Computed values

[PET-MAD-S 1.6 (machine-learned potential)] Li3Ag [Fm-3m]: K0 = 26 GPa
[PET-OMat-S (machine-learned potential)] perovskite KMgF3 [Pm-3m]: K0 = 67 GPa [observed: bulk modulus = 75.6 GPa (perovskite, single crystal, 298 K, adiabatic, ultrasonic pulse)]
[LDA] B1 ScAs: K0 = 100 GPa
[LDA] Ge2Y2Te5 [P-3m1, #164]: K0 = 37 GPa
[GFN1-xTB (tight binding)] Ga3P2As [Imm2, #44]: K0 = 65 GPa
[PET-OMat-S (machine-learned potential)] MoRu2Al [Fm-3m, #225]: K0 = 237 GPa
[EAM (force field)] NiPt [Pm-3m] (remark: doubtful: the cell is unstable against strain in DFT): K0 = 207 GPa
[PBE+D3(BJ)] CuSnO2 [P4mm]: K0 = 40 GPa
[SevenNet-l3i5 (machine-learned potential)] CsScF4 [I-4m2, #119]: K0 = 13 GPa
[MACE-MPA-0 (machine-learned potential)] B6N5P [Cm, #8]: K0 = 297 GPa
[r2SCAN] bcc Sr: K0 = 11 GPa [observed: Sr (fcc, Fm-3m): bulk modulus = 12 GPa]
[PET-OMAD-S (machine-learned potential)] SiZrCN [P4/mmm]: K0 = 191 GPa
[MACE-MPA-0 (machine-learned potential)] SrZn2PAs [P3m1, #156]: K0 = 62 GPa
[PBEsol] Li2PtH4 [I4/mmm, #139]: K0 = 36 GPa
[PET-MAD-S 1.6 (machine-learned potential)] Sc2BN3 [I4/mmm, #139]: K0 = 125 GPa
[PBE] ScN [P63mc, #186], in the InN lattice: K0 = 91 GPa [observed: ScN (Fm-3m): bulk modulus = 221 GPa (powder, synchrotron XRD in a diamond anvil cell to 53.9 GPa)]
[SevenNet-0 (machine-learned potential)] TiReGe [P-62m, #189]: K0 = 196 GPa
[PET-OMat-S (machine-learned potential)] Ge4Te3Se [R3m, #160]: K0 = 29 GPa
[PBE] cubic PbTiO3 [Pm-3m, #221]: K0 = 173 GPa [observed: PbTiO3 (tetragonal perovskite, P4mm): bulk modulus = 85.7 GPa (X-ray diffraction)]
[LDA] cubic HfO2 [Fm-3m, #225]: K0 = 290 GPa [observed: HfO2 (PbCl2 type, Pnma): bulk modulus = 340 GPa]
[PET-MAD-S 1.6 (machine-learned potential)] TaSi4CGe4 [R3m, #160]: K0 = 84 GPa
[LDA] Sn5Ge4Si [Cm, #8]: K0 = 57 GPa
[PBEsol] BaCaHf2O6 [P4/mmm, #123]: K0 = 170 GPa
[PBEsol] AlInO3 [R3c, #161]: K0 = 181 GPa